First-principles data

With PET-OMat-S+D3(BJ) (machine-learned potential), we obtain for a sheet of Bi₂Sb₂SeTe₅ (space group P2/m, monoclinic) (2-layer-thick film) a cleavage energy Ecl of 0.41 J/m². With LDA+U, we obtain for a neutral O vacancy (site 1 of 3) in BaO₄SrTi (space group I4mm, tetragonal) (calculated in a cell of 35 atoms) (remark: doubtful: the moment doesn't fit the electron count, so bands are partly filled on this k-mesh) a net spin magnetic moment per cell of 1.773 μB and a largest local spin magnetic moment μ_spin of 0.306 μB. Calculations on AlGa₄InO₁₂Sc₂ (space group P1, triclinic) with SevenNet-0 (machine-learned potential) yield a Hill shear modulus of 49.30 GPa, a VRH Young's modulus of 132.5 GPa, a largest normal-mode wavenumber at the simulation cell's Brillouin-zone center of 728.0 cm^-1 and an excess enthalpy over a mechanical mixture of P1 Ga₂ScAlO₆ and P1 Ga₂ScInO₆ of -18.66 meV atom⁻¹. Calculations on a sheet of Al2TeSe (space group R3m) (2 layers) with r2SCAN+rVV10 yield a calculated smallest valence-to-conduction band gap at the same k-point of 2.409 eV. Calculations on Sb at the Si position (site 1 of 3) in C₂Ge₂Si₃Ta (space group Cm, monoclinic) (1/9 substitution) with MACE-MPA-0 (machine-learned potential) yield a ΔE_sub of 1.91 eV. With HSE06@PBE, we obtain for MgGeN2 (space group P3m1) a calculated smallest valence-to-conduction band gap at the same k-point of 1.471 eV. Experiment gives MgGeN2 (Pna21) a band gap of 4.28 eV (film, optical transmittance). With r2SCAN, we obtain for gallium sesquisulfide (space group R-3c, rhombohedral) a calculated band gap of 1.05 eV. As measured, Ga2S3 (Cc) has a band gap of 3.2 eV. With PET-OMat-S (machine-learned potential), we obtain for a neutral Ru vacancy (site 1 of 3) in Ru5Pt (space group P-6m2) (under +1.5% of biaxial strain in the (0001) plane, 24-atom cell, Ru-rich) an E_f of 2.23 eV. Calculations on Ti at the Sb position (site 2 of 2) in Bi₂GeSb₂Te₇ (space group P3m1, trigonal) (1/6 substitution) with LDA yield a net spin magnetic moment per cell of 0.992 μB and a largest local spin magnetic moment μ_spin of 0.654 μB. With PBEsol, we obtain for Cl substituting for S in CuS2 (space group Pa-3) (1 in 16) a ΔE_sub of 0.53 eV. With PBE+D3(BJ), we obtain for a sheet of LiSbSe2 (space group P4/nmm) (2 layers) a calculated band gap of 0.00 eV. With PBEsol, we obtain for AlNbRu₂ (space group P4/mmm, tetragonal) a density of states within about 0.4 eV of the Fermi energy of 0.304 states/eV per atom. With r2SCAN, we obtain for the Mo₃N₄Ta(10-10) surface (space group P-3m1, trigonal) (thickness t = 4.9 Å) a surface energy γ of 1.36 J/m². With PBE, we obtain for the δ2-molybdenum mononitride(10-10) surface (thickness t = 10.0 Å) (remark: doubtful: it includes the strain energy of another functional's geometry) a surface energy γ of 1.25 J/m². Calculations on the triiron silicide(110) surface (space group Fm-3m, cubic) (thickness t = 5.9 Å) with LDA (remark: doubtful: it includes the strain energy of another functional's geometry) yield a surface energy γ of 2.87 J/m². With r2SCAN, we obtain for the (100) surface of TiVO4 (space group P-421m) (6.8 Å film) a net spin moment of 0.17 μB/atom. Calculations on Zn at the Rh position in Al₄IrRh (space group I4/mmm, tetragonal) (1/4 substitution) with PBE+rVV10L (remark: doubtful: it includes the strain energy of another functional's geometry) yield a ΔE_sub of 2.64 eV. With LDA, we obtain for a sheet of Bi₂MnS₄ (space group R-3m, rhombohedral) (2-layer-thick film) an IP of 5.67 eV. Calculations on the CN₂Nb₂Zr(001) surface (space group I4/mmm, tetragonal) (thickness t = 6.7 Å) with PBE yield a density of states within about 0.2 eV of the Fermi energy of 0.304 states/eV per atom. Calculations on a neutral C vacancy (site 2 of 2) in Al₂C₃Zr₅ (space group C2/m, monoclinic) (30-atom cell, μi = μi(pure element)) with r2SCAN yield an E_f of 3.37 eV. Calculations on the GeLi₂Zn(110) surface (space group F-43m, cubic) (thickness t = 6.5 Å) with PBE yield a density of states within about 0.2 eV of the Fermi energy of 0.348 states/eV per atom. Calculations on the diiron silicide(001) surface (space group I4/mmm, tetragonal) (thickness t = 4.4 Å) with LDA yield a density of states within about 0.2 eV of the Fermi energy of 1.156 states/eV per atom, a degree of spin polarisation around EF of -50.79 % and a largest local spin magnetic moment μ_spin of 2.037 μB. Calculations on the AgCu₃O₂(0001) surface (space group R-3m, rhombohedral) (thickness t = 12.5 Å) with LDA yield an IP of 5.84 eV. With r2SCAN, we obtain for Rb5Ca2As3 (space group I4/mmm) an elastic stiffness constant C33 of 36.04 GPa, an elastic stiffness constant C44 of 10.58 GPa, a ν (Hill average) of 0.245, a polycrystalline longitudinal elastic wave velocity vl of 3.372 km s⁻¹, a transverse sound velocity vt of the polycrystalline aggregate of 1.958 km s⁻¹ and a ΘD (elastic) of 195.6 K. With PBE, we obtain for the aluminium tantalate(110) surface (space group C2/m, monoclinic) (thickness t = 7.2 Å) an IP of 7.19 eV. With PBEsol, we obtain for the L21 MnNi₂Sn(110) surface (thickness t = 4.2 Å) a calculated band gap of 0.00 eV. With PBE, we obtain for the hafnium titanate(001) surface (space group P-42₁m, tetragonal) (thickness t = 6.2 Å) (remark: doubtful: it includes the strain energy of another functional's geometry) a surface energy γ of 0.92 J/m². Calculations on BaOSeZn (space group Pm, monoclinic) with PBE yield a lattice parameter a of 7.223 Å, a cell parameter along the b axis of 3.843 Å, a cell parameter along the c axis of 13.37 Å, a D_calc of 5.335 g/cm^3, a ⟨dNN⟩ of 2.270 Å and a cell angle beta (conventional cell) of 92.92 °. With LDA, we obtain for the rock-salt silver(I) chloride(001) surface (thickness t = 22.2 Å) an electron affinity (EA) of 5.05 eV. In experiments on AgCl (Fm-3m), the electron affinity is 3 eV. With LDA, we obtain for the (11-20) surface of CoCuAl3 (space group P3m1) (8.1 Å film) a density of states within about 0.2 eV of the Fermi energy of 0.487 states/eV per atom. Calculations on the sodium indate(10-10) surface (space group R-3m, rhombohedral) (thickness t = 4.7 Å) with CHGNet 0.3.0 (machine-learned potential) yield a surface energy γ of 1.19 J/m². Calculations on Ge₉Pb (space group Cm, monoclinic) with GFN1-xTB (tight binding) yield a V/N of 25.9 Å3/atom.